DFT results

r²SCAN gives ZnRu2P [P4/mmm, tetragonal] a DOS near EF (about ±0.2 eV) of 0.587 states/eV per atom, a mean carrier speed at the Fermi energy of 3.964 10⁵ m/s, a direction-averaged ωp of 6.382 eV, a ħω_p,ab of 6.686 eV, an ωp ∥ c of 5.723 eV and a mean ρ0 × λ over crystal directions of 8.881 10⁻¹⁶ Ω m².
PBEsol gives Na2BeGeSe3S [P1] (remark: without LO-TO splitting) a top zone-centre optical mode of 546 cm^-1.
GFN1-xTB (tight binding) gives Ge2Sn5Si [Cmm2, orthorhombic] (remark: doubtful: it relaxed to a cell whose proportions differ from the given one's by over 8%) a highest Γ-point phonon frequency of the simulation cell of 376.2 cm^-1 and a mixing energy relative to GeSi3 and GeSn3 in the Cmme structure of 6.735 meV per atom.
PBEsol predicts that GaIn4As5 [I-4, tetragonal] has an elastic constant C44 of 37.95 GPa, a Poisson's ratio (Voigt–Reuss–Hill average) of 0.287, a Vickers hardness HV from an empirical formula of 4.340 GPa, a longitudinal wave speed cL in a polycrystal of 4.161 km s⁻¹, a shear sound speed (polycrystalline) of 2.274 km s⁻¹ and a θD from the mean sound velocity of 251.7 K.
r²SCAN predicts that B7N4Sb3 [I-4m2, tetragonal] has an average volume per atom of 11 Å3/atom.
r²SCAN gives 4H-ZnS [P6_3mc, hexagonal] (+2.4% uniaxial deformation along [11-20], cell otherwise fixed) a total energy per atom referenced to zero strain of 4.395 meV per atom and a σ (uniaxial, tension positive) of 2.941 GPa.
HSE06 gives WLi2OF5 [Cm, monoclinic] a heat of formation of -2.7 eV atom⁻¹.
rVV10 gives ZrWSe2Te2 [P3m1] a lowest zone-center optical phonon frequency (negative if imaginary) of 25.12 cm^-1.
r²SCAN gives ZnCu2Cl4 [P-42m, tetragonal] a mass density of 3.696 g/cm³, an average nearest-neighbour interatomic distance of 2.294 Å, a cell length a of 5.352 Å, a unit-cell parameter c of 5.243 Å and an average distance between Cl and its 3 nearest neighbours of 2.307 Å.
PBEsol gives cubic BaF2 [Fm-3m, cubic] (+0.8% (110) biaxial strain) (remark: without LO-TO splitting) a top zone-centre optical mode of 242 cm^-1. In the lab, unstrained BaF2 (fluorite, Fm-3m) shows a highest zone-centre phonon of 240.9 cm⁻¹ (single crystal, 300 K, Raman spectroscopy).
r2SCAN+rVV10 predicts that Ru3Ir2Ag [P3m1] has a heat of formation of 0.2 eV atom⁻¹.
optB86b-vdW predicts that Cu3Ag [I4/mmm] (on the lattice of Pd3Ag) has a DOS near EF (about ±0.2 eV) of 0.316 states/eV per atom and a mean carrier speed at the Fermi energy of 10.70 10⁵ m/s.
LDA gives B4As3P [Cm] a calculated band gap Eg of 1.0 eV.
PBEsol gives LiSe [P-1, triclinic] a lowest zone-center optical phonon frequency (negative if imaginary) of 110.5 cm^-1.
LDA predicts that KRbCl2F2 [Cmcm] (remark: doubtful) has a hole effective mass mh* harmonically averaged over directions of 3.274 m₀.
LDA predicts that YZnCuSi2 [I-4m2] has a DOS near EF (about ±0.2 eV) of 0.298 states/eV per atom.
MACE-MPA-0 (machine-learned potential) gives Nb2BC [Amm2, orthorhombic] an average volume per atom of 11 Å3/atom.
PBEsol gives NbV [Fd-3m, cubic] (in the TaNb lattice) (remark: without LO-TO splitting) a top zone-centre optical mode of 179 cm^-1.
rev-vdW-DF2 predicts that Li3Cl2At [Imm2, orthorhombic] (+1.2% (001) biaxial strain) has an average volume per atom of 25 Å3/atom.
r2SCAN+rVV10 predicts that Ti4PtAg [Cmmm] has a calculated band gap Eg of 0.0 eV.
r²SCAN gives Cs2MgPbSe3S [Cm] a heat of formation of -1.1 eV atom⁻¹.
PBEsol gives LaScO3 [P-6m2] a static dielectric constant of 17. In experiments on LaScO3 (Pnma), the static permittivity is 30 (298 K).
rVV10 predicts that WHfSe2Te2 [P-6m2, hexagonal] (in the VWSe2Te2 lattice) has an average nearest-neighbour interatomic distance of 2.742 Å and a ⟨d⟩ from the Hf site to its 6 NNs of 2.888 Å.
EAM (force field) gives PtPd2 [Cmcm] (-4.5% uniaxial strain along [001], other dimensions held) a total energy per atom referenced to zero strain of 31.62 meV per atom and a σ (uniaxial, tension positive) of -15.93 GPa.